First-principles data

Q: What does TM give for V substituting for Si in AlSiCN (space group P3m1) (1 in 18)?
A: The calculated maximum bandgap in the neighbourhood of the Fermi energy is 1.784 eV and the calculated HOMO-LUMO gap is 0.000 eV.

Task: estimate the HSE03 result for sphalerite-type CdTe.
Answer: calculated maximum bandgap in the neighbourhood of the Fermi energy 1.341 eV and calculated HOMO-LUMO gap 1.341 eV
Experimentally, CdTe (F-43m) has a band gap of 1.5 eV (bulk).

Task: estimate the AM05 result for the point defect $\mathrm{Sb_{Hg}}$ in ordered Hg$_{0.5}$Zn$_{0.5}$S$_{0.5}$Se$_{0.5}$ (space group P222$_1$, #17) (sublattice concentration 1/8).
Answer: calculated maximum bandgap in the neighbourhood of the Fermi energy 0.837 eV and calculated HOMO-LUMO gap 0.000 eV

Q: What does hybrid DFT (HSE06) give for the point defect $\mathrm{Cr_{Zn}}$ in wurtzite ZnS (dopant: Cr, 5.56%)?
A: The calculated maximum bandgap in the neighbourhood of the Fermi energy is 1.098 eV, the calculated HOMO-LUMO gap is 1.095 eV, the net μ$_{spin}$ per cell is 4 μ_B and the largest local spin magnetic moment μ$_{spin}$ is 3.604 μ_B.
Experimentally, undoped ZnS (2H, P63mc) has a band gap of 3.91 eV (2 K, gap at Gamma).

Task: estimate the DFT-PBEsol result for Li$_2$MgMnF$_6$ (space group R3, #146).
Answer: calculated maximum bandgap in the neighbourhood of the Fermi energy 2.925 eV and calculated HOMO-LUMO gap 2.925 eV

Q: What does AM05 give for the point defect $\mathrm{Pb_{Bi}}$ (site 2 of 2) in ordered BiOCl$_{0.5}$Br$_{0.5}$ (space group P4mm, #99) (sublattice concentration 1/8)?
A: The calculated maximum bandgap in the neighbourhood of the Fermi energy is 1.873 eV and the calculated HOMO-LUMO gap is 0.000 eV.

Q: What does DFT (r2SCAN) give for the point defect $\mathrm{Va_{S}}^{0}$ (site 3 of 7) in MgCd$_2$Zn$_4$S$_7$ (space group Cm, #8) (28-atom supercell)?
A: The calculated maximum bandgap in the neighbourhood of the Fermi energy is 1.995 eV and the calculated HOMO-LUMO gap is 1.995 eV.

Task: estimate the hybrid DFT (HSE06) result for InAl2BN4 (space group P-42m).
Answer: calculated maximum bandgap in the neighbourhood of the Fermi energy 3.340 eV and calculated HOMO-LUMO gap 3.340 eV

Q: What does DFT (LDA) give for the point defect $\mathrm{In_{B}}^{0}$ in InAl$_2$BP$_4$ (space group Pm, #6) (32-atom supercell)?
A: The calculated maximum bandgap in the neighbourhood of the Fermi energy is 0.818 eV and the calculated HOMO-LUMO gap is 0.818 eV.

Q: What does WC give for the point defect $\mathrm{Se_{S}}$ (site 1 of 5) in NaPS$_3$ (space group P2$_1$/m, #11) (sublattice concentration 1/24)?
A: The calculated maximum bandgap in the neighbourhood of the Fermi energy is 2.052 eV and the calculated HOMO-LUMO gap is 2.052 eV.

Task: estimate the DD-r2SCANH result for Si (space group C2/m).
Answer: calculated maximum bandgap in the neighbourhood of the Fermi energy 1.308 eV and calculated HOMO-LUMO gap 1.308 eV
Measurements on Si (phase not stated) find a band gap of 1.12 eV (indirect, intrinsic).

Q: What does r2SCAN+rVV10 give for Pb$_2$CdSeTe$_2$ (space group C2/m, #12)?
A: The calculated maximum bandgap in the neighbourhood of the Fermi energy is 0.272 eV and the calculated HOMO-LUMO gap is 0.272 eV.

Task: estimate the hybrid DFT (HSE06) result for the point defect $\mathrm{Al_{Ga}}$ (5-fold site) in KGa$_3$ (space group F222, #22) (sublattice concentration 1/18).
Answer: calculated maximum bandgap in the neighbourhood of the Fermi energy 0.512 eV and calculated HOMO-LUMO gap 0.512 eV

Task: estimate the r2SCAN+D4 result for the point defect $\mathrm{Zn_{Te}}^{0}$ in ordered Cd$_{0.25}$Zn$_{0.75}$Se$_{0.75}$Te$_{0.25}$ (space group R3m, #160) (32-atom supercell).
Answer: calculated maximum bandgap in the neighbourhood of the Fermi energy 0.803 eV and calculated HOMO-LUMO gap 0.393 eV

Q: What does hybrid DFT (HSE06) give for the point defect $\mathrm{Y_{La}}$ in a sheet of LaFI$_2$ (sublattice concentration 1/9)?
A: The calculated maximum bandgap in the neighbourhood of the Fermi energy is 3.839 eV and the calculated HOMO-LUMO gap is 3.839 eV.

Q: What does SCAN give for the point defect $\mathrm{Bi_{Zr}}$ in Hf$_2$ZrS$_3$Se$_3$ (space group R3, #146) (sublattice concentration 1/4)?
A: The calculated maximum bandgap in the neighbourhood of the Fermi energy is 1.200 eV and the calculated HOMO-LUMO gap is 0.000 eV.

Q: What does HISS give for Bi substituting for Ti (site 1 of 2) in hexagonal BaTiO3 (space group P63/mmc) (1 in 6) (remark: doubtful)?
A: The calculated maximum bandgap in the neighbourhood of the Fermi energy is 1.252 eV.
Experiment gives undoped BaTiO3 (P4mm) a band gap of 3.3 eV.

Task: estimate the hybrid DFT (HSE06) result for the point defect $\mathrm{Se_{Te}}$ in Li$_2$BaSiTe$_4$ (space group I$\bar{4}$2m, #121) (sublattice concentration 1/16).
Answer: calculated maximum bandgap in the neighbourhood of the Fermi energy 1.478 eV and calculated HOMO-LUMO gap 1.478 eV

Task: estimate the HSE06+D3(BJ) result for the point defect $\mathrm{Mn_{Sb}}$ in tetradymite-type Sb$_2$SeTe$_2$ (sublattice concentration 1/14) (remark: doubtful).
Answer: calculated maximum bandgap in the neighbourhood of the Fermi energy 0.234 eV
In the lab, undoped Sb2SeTe2 (R-3m) shows a band gap of 0.34 eV (296 K, optical transmission).

Q: What does M08-SO give for the point defect $\mathrm{As_{N}}$ in Ba$_3$ZnN$_2$O (space group P4/mmm, #123) (sublattice concentration 1/8)?
A: The calculated maximum bandgap in the neighbourhood of the Fermi energy is 3.418 eV and the calculated HOMO-LUMO gap is 3.418 eV.

Q: What does hybrid DFT (HSE06) give for P substituting for Te (site 3 of 6) in MgHg2Te3 (space group P3m1) (1 in 18)?
A: The calculated maximum bandgap in the neighbourhood of the Fermi energy is 0.582 eV and the calculated HOMO-LUMO gap is 0.000 eV.

Task: estimate the DFT-PBEsol result for the point defect $\mathrm{La_{Ba}}$ in BaHfS$_3$ (space group R$\bar{3}$c, #167) (sublattice concentration 1/6).
Answer: calculated maximum bandgap in the neighbourhood of the Fermi energy 1.089 eV and calculated HOMO-LUMO gap 0.000 eV

Task: estimate the DFT (LDA) result for the point defect $\mathrm{Va_{La}}^{0}$ in La$_2$PbCl$_2$ (space group P$\bar{3}$m1, #164) (30-atom supercell).
Answer: calculated maximum bandgap in the neighbourhood of the Fermi energy 0.232 eV and calculated HOMO-LUMO gap 0.000 eV

Task: estimate the HSE12s result for the point defect $\mathrm{Bi_{Ca}}$ in CaAl$_2$O$_4$ (space group P2$_1$/m, #11) (sublattice concentration 1/4).
Answer: calculated maximum bandgap in the neighbourhood of the Fermi energy 2.840 eV, calculated HOMO-LUMO gap 1.888 eV, net μ$_{spin}$ per cell 1 μ_B and largest local spin magnetic moment μ$_{spin}$ 0.406 μ_B

Q: What does LC-ωPBE give for Au substituting for Hg in K2HgSnSe4 (space group I-42m) (1 in 4)?
A: The calculated maximum bandgap in the neighbourhood of the Fermi energy is 3.375 eV, the calculated HOMO-LUMO gap is 0.000 eV, the net μ$_{spin}$ per cell is 1 μ_B and the largest local spin magnetic moment μ$_{spin}$ is 0.215 μ_B.
Experiment gives undoped K2HgSnSe4 (tetragonal) a band gap of 2.01 eV.

Task: estimate the rVV10 result for the point defect $\mathrm{Y_{Bi}}$ (next to 3 Cl and 3 Se) in Bi$_2$SSeCl$_2$ (space group P3m1, #156) (sublattice concentration 1/8).
Answer: calculated maximum bandgap in the neighbourhood of the Fermi energy 1.321 eV and calculated HOMO-LUMO gap 1.321 eV

Task: estimate the r2SCAN+rVV10 result for Ba3NiO4 (space group R-3c).
Answer: calculated maximum bandgap in the neighbourhood of the Fermi energy 1.123 eV and calculated HOMO-LUMO gap 1.123 eV

Task: estimate the hybrid DFT (HSE06) result for the point defect $\mathrm{Ge_{Si}}$ in CdSiP$_2$ chalcopyrite (sublattice concentration 1/8).
Answer: calculated maximum bandgap in the neighbourhood of the Fermi energy 2.003 eV and calculated HOMO-LUMO gap 2.003 eV
Experimentally, undoped CdSiP2 (chalcopyrite, I-42d) has a band gap of 2.2 eV (0 K).

Task: estimate the r2SCAN+rVV10 result for the point defect $\mathrm{Re_{Pb}}$ in tetragonal perovskite PbTiO$_3$ (sublattice concentration 1/8).
Answer: calculated maximum bandgap in the neighbourhood of the Fermi energy 0.798 eV and calculated HOMO-LUMO gap 0.505 eV

Task: estimate the GW (G0W0@r2SCAN) result for the point defect $\mathrm{Mn_{Ge}}$ in α-GeSe (space group Pnma, #62) (sublattice concentration 1/16).
Answer: calculated maximum bandgap in the neighbourhood of the Fermi energy 1.301 eV and calculated HOMO-LUMO gap 1.301 eV
Experiment gives undoped GeSe (Pnma) a band gap of 1.2 eV (optical).

Q: What does HLE16 give for the point defect $\mathrm{Va_{Sr}}^{0}$ in BaSr$_2$CrF$_8$ (space group P$\bar{1}$, #2) (36-atom supercell) (remark: doubtful)?
A: The calculated maximum bandgap in the neighbourhood of the Fermi energy is 2.311 eV.

Task: estimate the hybrid DFT (HSE06) result for the point defect $\mathrm{Va_{Sn}}^{0}$ in Sn$_3$PtS$_7$Te (space group R3m, #160) (24-atom supercell).
Answer: calculated maximum bandgap in the neighbourhood of the Fermi energy 0.900 eV and calculated HOMO-LUMO gap 0.900 eV